At the r²SCAN level, Ge2ZrHfO6 (P4/mmm) (remark: doubtful) shows a harmonic average of the effective mass of holes over crystal directions of 1.613 mₑ.
According to GGA-PBEsol, HgZn3S4 (P-4m2) (+1.2% biaxial strain in the (001) plane) has an average volume per atom of 21 Å^3/atom.
According to optB86b-vdW, an ultrathin sheet of HfSn3Se6S2 has an E_vac − E_VBM of 6.2 eV.
According to GGA-PBE, Fe2CoPt (Amm2) ([001] axis strained uniaxially by -1.5%) has an average volume per atom of 13 Å^3/atom.
According to PBE+D3, CaMgCl4 (C2/m) ([010] axis strained uniaxially by +1%) has an average volume per atom of 25 Å^3/atom.
According to rigid-ion Morse (force field), perovskite magnesium metagermanate ([001] axis strained uniaxially by +3%) has an average volume per atom of 10 Å^3/atom. In experiments on unstrained MgGeO3 (C2/c), the volume is 10.88 Å³/atom (293 K, diffraction).
According to HSE06@PBE, Cd3HgS2Se2 (Pm) has a calculated band gap Eg of 1.1 eV.
According to rVV10, Al4B4N7P (Pm) has an E_f of -0.8 eV/atom.
At the PET-MAD-S 1.6 (machine-learned potential) level, TaNbO5 (P2/m) (+1.5% equibiaxial strain in (001)) shows an average volume per atom of 14 Å^3/atom.
At the GGA-PBE level, gold shows a near-Fermi-level density of states (DOS, window half-width ≈ 0.2 eV) of 0.293 states/eV per atom, a Fermi velocity averaged over the Fermi surface of 13.24 10⁵ m/s, a Hill shear modulus of 19.49 GPa, a Hill Young's modulus EH of 55.87 GPa, an elastic stiffness c11 of 154.7 GPa and an elastic stiffness c12 of 132.2 GPa. Experimentally, it has a shear modulus of 27 GPa (polycrystal, pure, annealed), a Young's modulus of 81 GPa (fcc), a C11 of 194 GPa (single crystal) and a C12 of 162.98 GPa (single crystal, 296.5 K).
According to GGA-PBEsol, MgCd2ZnS4 (P3m1) (uniaxially strained by -3.6% along [11-20], zero transverse strain) has a strain energy per atom of 9.204 meV per atom and a σ (uniaxial, tension positive) of -3.405 GPa.
At the LDA level, Cd3SeTe2 (P3m1) shows an average volume per atom of 31 Å^3/atom.
According to PBE+D3(BJ), Sn4S5Se3 (Cm) (Cm site ordering, fraction of unlike pairs = 54%) has a calculated density of 5.088 g/cc, a mean NN distance of 2.621 angstrom, an a of 24.44 angstrom, a b of 3.736 angstrom, a cell parameter along the c axis of 6.451 angstrom and a conventional-cell β of 104.9 degrees.
According to GGA-PBE, PrNi2Si2 (I4/mmm) has a cell parameter along the c axis of 9.517 angstrom, a calculated density of 6.670 g/cc and a mean NN distance of 2.490 angstrom. In experiments on it, a = 4.047, c = 9.626 Å (diffraction).
At the GGA-PBE level, InYAl2N4 (P-42m) shows a Debye temperature (elastic) of 481.1 K.
According to SevenNet-0 (machine-learned potential), Li2NbPO6 (R3) has an average volume per atom of 10 Å^3/atom.
At the r2SCAN+D3(BJ) level, α-Bi2SeO5 (-4.5% equibiaxial strain in (100)) shows a calculated band gap Eg of 3.3 eV.
According to GGA-PBEsol, Cd3HgTe4 (R3m) (remark: doubtful: the gap is so narrow that the bands may be crossed or inverted) has a calculated minimum direct energy gap of 0.098 eV. In the lab, Cd0.75Hg0.25Te (alloy, F-43m) shows an optical gap of 1.15 eV (film, electrodeposited as x = 0.72, annealed at 300 C with Hg loss, optical absorption).
At the GGA-PBEsol level, Be2Cd3S4Te (I-4m2) shows an E_f of -0.6 eV/atom.
At the GGA-PBEsol level, Hf3NbO8 (Cmmm) shows an E_f of -3.3 eV/atom.
At the GGA-PBE level, TaNb2CN2 (C2) shows a near-Fermi-level density of states (DOS, window half-width ≈ 0.2 eV) of 0.425 states/eV per atom.
At the PBE+D3(BJ) level, Ba2AuGaCl8 (P4mm) shows a calculated density of 4.204 g/cc, a mean NN distance of 2.675 angstrom, an a of 4.900 angstrom, a cell parameter along the c axis of 13.57 angstrom and a d_avg (Cl site to first-shell neighbours) of 3.098 angstrom.
According to GGA-PBEsol, CoNi3Si4 (R3) (-0.5% equibiaxial strain in (0001)) has a calculated band gap Eg of 0.0 eV.
According to GGA-PBE, VCrMo2N4 (P-3m1) (-3.6% biaxial strain in the (0001) plane) (remark: doubtful) has a (0001) out-of-plane strain of 1.888 %.
At the GGA-PBE level, an ultrathin sheet of Bi2In2SeTe5 (remark: doubtful) shows an EA of 4.5 eV.
At the LDA level, Ir2GeSi2 (I4/mmm) shows a near-Fermi-level density of states (DOS, window half-width ≈ 0.2 eV) of 0.374 states/eV per atom.
According to MACE-MPA-0 (machine-learned potential), Fe6Co5Ni (Pmmm) ([010] axis strained uniaxially by -0.8%) has a strain energy per atom of 0.354 meV per atom and a σ (uniaxial, tension positive) of -1.234 GPa.
At the GGA-PBE level, cubic barium metastannate shows a calculated band gap Eg of 0.9 eV. In the lab, BaSnO3 (Pm-3m) shows a band gap of 2.99 eV (cubic perovskite, single crystal, 300 K, optical absorption).
According to r²SCAN, γ-TiCu (P4/nmm) (+1% biaxial strain in the (100) plane) has an electronic density of states at the Fermi level N(EF) of 0.595 states/eV per atom and a Fermi velocity averaged over the Fermi surface of 3.944 10⁵ m/s.
According to GGA-PBEsol, Co4HfVSi4 (Cmmm) has a near-Fermi-level density of states (DOS, window half-width ≈ 0.2 eV) of 0.609 states/eV per atom, a spin polarization P close to the Fermi level of 11.31 % and a highest spin moment of any atom of 0.867 μ_B.
At the PBE+U level, TiGeO4 (Pmn2_1) (at the lattice parameters of SnGeO4) shows a calculated minimum direct energy gap of 1.367 eV.
At the GGA-PBEsol level, Li2PbHfSe4 (Pmm2) (remark: doubtful) shows a harmonic average of the effective mass of holes over crystal directions of 0.497 mₑ.